## In2PI [R3m], at 1 GPa
PBE+D3(BJ) results
theoretical Eg^dir: 1.161 eV

## TiSi3O8 [P3m1], +4.5% biaxial strain in the (10-10) plane
GLLB-SC results
remark: doubtful
electron effective mass m*: 7.94 m₀

## K₃Sb₂Cl₉ [P321, trigonal], +3% isotropic strain within the (0001) plane
HSE06@PBE results
theoretical Eg^dir: 3.517 eV

## hafnium silicate (HfSiO₄) [C2/m, monoclinic]
DFT (PBEsol) results
enthalpy of formation: -3.06 eV atom⁻¹
experiment: HfSiO4 (I41/amd): formation enthalpy -2050 kJ/mol (powder, 298 K, drop solution calorimetry)

## Ni3TeO6 [R3], spins ferromagnetic
mBJ results
net magnetization: 0.60 μB per atom

## FeSr₂O₃Cl [P4/nmm, tetragonal], +3% uniaxial strain parallel to [110]
DFT (PBEsol) results
remark: doubtful
average DOS within approximately ±0.4 eV of the Fermi level: 0.264 states/eV per atom
degree of spin polarisation around EF: -53.96 %

## GaInO₃ [R3c, rhombohedral], +0.8% uniaxial strain parallel to [11-20]
SevenNet-l3i5 (machine-learned potential) results
lowest zone-center optical phonon frequency (negative if imaginary): 127.6 cm^-1

## SiGe₇ [Pmm2, orthorhombic], +1% isotropic strain within the (001) plane
DFT (PBE) results
largest Si–ligand distance in the first coordination shell: 2.472 Å
out-of-plane strain ε⊥ for the (001) orientation: -0.401 %

## Mo₂HfN₃ [C2/m, monoclinic]
r2SCAN meta-GGA results
a: 12.47 Å
unit-cell parameter b: 2.956 Å
lattice constant c: 7.633 Å
density: 10.76 g/cm³
mean nearest-neighbour distance: 2.188 Å
∠(a, c) of the conventional cell: 115.2 degrees

## CdHgAsCl [P3m1]
DFT (PBE) results
theoretical bandgap energy: 0.00 eV

## Ga₂SbAs [P-4m2, tetragonal], -3% isotropic strain within the (100) plane
MACE-MPA-0 (machine-learned potential) results
volume per atom: 25.7 Å³/atom

## ThPt2Si2 [I4/mmm], -2.4% biaxial strain in the (100) plane
LAK results
theoretical bandgap energy: 0.00 eV